Crystal; Symmetry; Case; Method; Remark; CBM depth below vacuum [eV]; measured
Ga3As2Sb; Imm2; (100) surface, 4.1 Å film; optB88-vdW; -; 3.77; -
Ga2Al2GeO8; C2/m; (001) surface, 7.6 Å film; r²SCAN+D3(BJ); -; 4.98; -
ordered Cd0.5Mg0.5Te; No. 156; (11-20) surface, 9.3 Å thick; PBE; -; 3.66; -
ordered Hg0.8Zn0.2S; No. 160; (11-20) surface, 8.3 Å thick; PBE; -; 4.79; -
ordered AlP0.5As0.5; No. 160; (11-20) surface, 9.9 Å thick; RPBE; -; 4.54; -
AuInSeTe; No. 160; (11-20) surface, 9.1 Å thick; PBE; -; 4.49; -
Ge3SSeTe; No. 156; (11-20) surface, 5.9 Å thick; r2SCAN; -; 4.27; -
β-Si3N4; P63/m; (0001) surface, 7.3 Å film; r2SCAN; -; 3.65; Si3N4 (amorphous): electron affinity = 2.1 eV
SrCuSb; No. 194; (11-20) surface, 6.7 Å thick; PBE; -; 3.51; -
InTe; No. 187; sheet, 3 monolayers; PBE+D3(BJ); -; 4.12; -
M'-YTaO4; P2/c; (010) surface, 11.1 Å film; PBE; -; 3.44; -
anti-CdCl2-type Cs2O; -; (11-20) surface, 6.2 Å thick; BLYP; -; 0.47; Cs2O (R-3m): electron affinity = 0.6 eV
ordered Mg0.8Zn0.2S; No. 12; (100) surface, 21.2 Å thick; PBE; -; 3.68; -
ZrSiO4; -; (001) film, thickness ~13 Å, Se replacing the outermost O atoms; PBE; -; 4.19; -
ordered InSe0.5S0.5; No. 160; sheet, 2 monolayers; HSE06@PBE; doubtful; 4.22; -
ordered Sb2S1.5Te1.5; -; sheet; r²SCAN+D3(BJ); -; 4.67; -
3R-InSe; -; sheet, 2 monolayers; optB88-vdW; -; 4.86; InSe (layered, R3m): electron affinity = 4.45 eV (few layers)
SnSi2Ge3; No. 44; (010) surface, 18.0-Å-thick slab passivated with hydrogen; HSE06@PBE; -; 3.37; -
alpha-MoO3; -; sheet, 2 monolayers; r²SCAN+rVV10; -; 6.71; MoO3 (Pnma): electron affinity = 6.4 eV
AgP2BiSe6; No. 148; sheet, 2 monolayers; PBE0@PBE; -; 3.43; -
Al3Sb2P; Cmc21; (110) surface, 12.5 Å film; PBEsol; -; 3.97; -
ordered Hf0.5Ti0.5O2; No. 18; (010) surface, 10.1 Å thick; PBEsol; -; 3.86; -
chalcopyrite CuGaTe2; No. 122; (110) surface, 6.4 Å thick; HSE03; -; 4.50; -
MoS2; -; sheet; PBE; -; 4.30; -